{"compound": "cubic CaTiO₃", "space_group": "Pm3̄m, cubic", "system": "(001) plane strained biaxially by +2%", "method": "PBEsol", "calculated band gap [eV]": 1.7, "measured": "unstrained CaTiO3 (orthorhombic, Pnma): band gap = 3.6 eV"}
{"compound": "As1 In1 N1 Sb1", "space_group": "P3m1, trigonal", "system": "at the lattice parameters of InGaNAs", "method": "HSE06", "calculated band gap [eV]": 0.0}
{"compound": "hcp Zn", "method": "rev-vdW-DF2", "calculated band gap [eV]": 0.0, "measured": "band gap = 0 eV (a metal, no gap)"}
{"compound": "Al2 Lu1 O6 Sc1", "space_group": "P2₁/c, monoclinic", "system": "P = 12 GPa", "method": "HSE06", "calculated band gap [eV]": 4.9}
{"compound": "Al1 In2 P3", "space_group": "I4̄m2, tetragonal", "method": "PBE+D3(BJ)", "calculated band gap [eV]": 1.4}
{"compound": "Al2 N4 Sc1 Y1", "space_group": "Pmm2, orthorhombic", "system": "-2.25% (100) biaxial strain, out-of-plane dimension fixed", "method": "PBE0", "calculated band gap [eV]": 2.6}
{"compound": "Hg1 Pd5", "space_group": "P3m1, trigonal", "system": "at the lattice parameters of Ag₅Hg", "method": "PBE", "calculated band gap [eV]": 0.0}
{"compound": "La1 Li1 Sb2", "space_group": "P4/nmm, tetragonal", "method": "PBE", "calculated band gap [eV]": 0.0}
{"compound": "ordered Mg₀.₅Zn₀.₅O", "space_group": "P3m1, trigonal", "system": "P3m1 ordered phase, 33% dissimilar pairs", "method": "HSE06@PBE", "calculated band gap [eV]": 3.4, "measured": "Mg0.5Zn0.5O (alloy, P63mc): band gap = 4.5 eV (film)"}
{"compound": "La2 S1 Se2", "space_group": "P6̄m2, hexagonal", "system": "(101̄0) plane strained biaxially by +1.2%", "method": "HSE06@PBE", "calculated band gap [eV]": 2.0}
{"compound": "Bi1 O6 Pb2 Sc1", "space_group": "Amm2, orthorhombic", "method": "HSE06", "calculated band gap [eV]": 0.6}
{"compound": "As3 Ga7 Sb4", "space_group": "Cm, monoclinic", "system": "at the lattice parameters of In₇As₃Sb₄", "method": "LDA", "calculated band gap [eV]": 0.0}
{"compound": "Al1 O3 Sc1", "system": "2D sheet", "method": "HSEsol", "calculated band gap [eV]": 3.7}
{"compound": "B1 N1", "space_group": "Fmm2, orthorhombic", "system": "(010) plane strained biaxially by -2.4%", "method": "HSE06@PBE", "calculated band gap [eV]": 4.8, "measured": "unstrained B1 N1 (hexagonal, P63/mmc): band gap = 6.4 eV (approximate)"}
{"compound": "ordered Cd₀.₅Zn₀.₅SnO₂", "space_group": "Imm2, orthorhombic", "system": "P = 3 GPa", "method": "HSE06@PBE", "calculated band gap [eV]": 1.0}
{"compound": "F3 Li1 Mn1", "space_group": "R3̄, rhombohedral", "system": "(112̄0) plane strained biaxially by -1.5%", "method": "B3LYP", "calculated band gap [eV]": 5.8}